crystal, space group, system, method, remark, result, experiment
LaScOS2, P4/nmm, -, MACE-MPA-0 (machine-learned potential), -, G_Hill 40.22 GPa; E_VRH 103.3 GPa; c11 142.6 GPa; c12 50.70 GPa; c13 48.91 GPa; c33 138.1 GPa, -
hexagonal Ca3Ag3BiP2, "P-6, no. 174", -, DFT (r2SCAN), without LO-TO splitting, highest Γ-point phonon frequency 234 1/cm, -
monoclinic Ta5W2, "C2/m, no. 12", (001) in-plane biaxial strain of -0.5%, hybrid DFT (HSE06), -, density of electronic states g(E) within roughly 0.2 eV on either side of the Fermi level 0.703 states/eV per atom; strain-induced change in total energy 1.055 meV/atom; avg. in-plane stress (+ = tension) -1.992 GPa, -
trigonal InAl3SbAs3, "P3m1, no. 156", -, PBE0, -, average volume per atom 26 Å³ per atom, -
chalcopyrite copper indium diselenide, "I-42d, no. 122", [001]–[100] shear strain: +5.4%, hybrid DFT (HSE06), -, calculated band-gap energy 0.7 eV, "unstrained CuInSe2 (chalcopyrite, I-42d): band gap = 1.02 eV (approximate)"
cubic UPd4Sn, "F-43m, no. 216", -, DFT (PBEsol), without LO-TO splitting, highest Γ-point phonon frequency 303 1/cm, -
trigonal Fe3PtNi2, "P3m1, no. 156", lattice fixed to that of Ru3PtNi2, HISS, -, magnetic moment 1.9 Bohr magnetons per atom, -
COSe, R3m, -, r2SCAN+rVV10, -, calculated band-gap energy 4.2 eV, -
tellurite (tellurium dioxide), -, -, r2SCAN+D3(BJ), -, conduction-band effective mass 0.52 m₀, -
orthorhombic Fe8Co3Pt2Ni3, "Amm2, no. 38", (100) in-plane biaxial strain of -0.8%, DFT (PBEsol), -, magnetic moment 1.7 Bohr magnetons per atom, -
hexagonal Mn4AgC2As, "P-6m2, no. 187", -, DFT (PBEsol), -, c33 274.4 GPa; c44 68.49 GPa; largest on-site spin moment 2.093 Bohr magnetons; polycrystalline Poisson's ratio ν (Hill average) 0.308; polycrystalline longitudinal sound velocity 5.955 km s⁻¹; transverse wave speed cT in a polycrystalline solid 3.135 km s⁻¹, -
hexagonal SnMoS2Te2, "P-6m2, no. 187", -, PET-OMat-S (machine-learned potential), doubtful: it includes the strain energy of another functional's geometry, heat of formation -0.2 eV/atom, -
Ag3AuIn8, P422, -, r2SCAN+SOC, -, calculated band-gap energy 0.0 eV, -
MnB2GeO6, R-3, no spin, r2SCAN+rVV10, -, average volume per atom 8 Å³ per atom, -
rhombohedral Mn3WO6, "R-3, no. 148", -1.5% strain applied along the [11-20] axis, DFT (r2SCAN), not the ground state, c-axis lattice parameter 10.52 Å; mass per unit volume 6.249 g/cc; avg. NN distance rNN 1.970 Å; shortest O nearest-neighbour distance 1.928 Å; maximum distance from O to its first-shell neighbors 2.391 Å; mean strain normal to the load axis 0.621 %, "unstrained Mn3WO6 (R-3): a = 8.893, c = 10.478 Å (diffraction)"
tetragonal HfRh4Zn2Si, "P4/mmm, no. 123", -, optB88-vdW, -, heat of formation -0.7 eV/atom, -
tetragonal Zr4PtIn2Ga, "I4mm, no. 107", -, hybrid DFT (HSE06), -, density of electronic states g(E) within roughly 0.4 eV on either side of the Fermi level 0.540 states/eV per atom, -
orthorhombic Sr4AuZn3, "Pmm2, no. 25", (001) in-plane biaxial strain of -1%, DFT (PBEsol), -, average volume per atom 29 Å³ per atom, -
tetragonal cadmium diarsenide, "I4122, no. 98", (110) in-plane biaxial strain of -1%, hybrid DFT (HSE06), -, average volume per atom 25 Å³ per atom, -
rhombohedral InGa3BSb5, "R3m, no. 160", -, MGGAC, -, density of electronic states g(E) within roughly 0.2 eV on either side of the Fermi level 0.028 states/eV per atom, -
orthorhombic IrCo3Ni, "Imm2, no. 44", (010) in-plane biaxial strain of -1%, DFT (r2SCAN), -, density of electronic states g(E) within roughly 0.4 eV on either side of the Fermi level 1.033 states/eV per atom; largest on-site spin moment 2.016 Bohr magnetons; strain-induced change in total energy 1.910 meV/atom; avg. in-plane stress (+ = tension) -2.079 GPa, -
tetragonal Mg3La4Ge, "P4/mmm, no. 123", -, PET-OMAD-S (machine-learned potential), -, heat of formation -0.4 eV/atom, -
tetragonal ZrRhAl5, "P4/mmm, no. 123", (100) in-plane biaxial strain of -2.4%, DFT (r2SCAN), -, density of electronic states g(E) within roughly 0.2 eV on either side of the Fermi level 0.294 states/eV per atom; avg. in-plane stress (+ = tension) -7.713 GPa, -
orthorhombic Sc2CrAuC, "Cmmm, no. 65", 120° spiral magnetic order, WC, -, calculated band-gap energy 0.0 eV, -
monoclinic Sr2Ir2Al7Cd, "P2/m, no. 10", -, PET-MAD-S 1.6 (machine-learned potential), -, heat of formation -0.5 eV/atom, -
monoclinic Hf2SnSe6, "C2/m, no. 12", [010]–[100] shear strain: +1.8%, rev-vdW-DF2, -, strain-induced change in total energy 0.514 meV/atom; shearing stress (τ) 0.351 GPa, -
tetragonal Co2AuSn, "P4/mmm, no. 123", (100) in-plane biaxial strain of -2%, DFT (PBEsol), -, c-axis lattice parameter 3.450 Å; mass per unit volume 13.11 g/cc; avg. NN distance rNN 2.608 Å; shortest Au nearest-neighbour distance 2.608 Å; maximum distance from Au to its first-shell neighbors 2.822 Å; strain component in the direction normal to (100) 1.847 %, -
trigonal Hf2ZrSn2Te10, "P-3m1, no. 164", -, PET-OMAD-S (machine-learned potential), doubtful: it includes the strain energy of another functional's geometry, heat of formation -0.5 eV/atom, -
rhombohedral ordered Cd0.8Zn0.2S, "R3m, no. 160", -, DFT (r2SCAN), -, cell length a 4.081 Å; c-axis lattice parameter 50.41 Å; mass per unit volume 4.627 g/cc; avg. NN distance rNN 2.480 Å; shortest Cd nearest-neighbour distance 2.525 Å; maximum distance from Cd to its first-shell neighbors 2.545 Å, -
trigonal Mo3Co4Sn2, "P-3m1, no. 164", [1-100]–[0001] shear strain: +3.38%, hybrid DFT (HSE06), -, calculated band-gap energy 0.0 eV, -
rhombohedral Lu2SbBi, "R-3m, no. 166", -, hybrid DFT (HSE06), -, calculated band-gap energy 0.0 eV, -
rhombohedral LaCaPS, "R-3m, no. 166", -, DFT (PBEsol), -, K0 59 GPa, -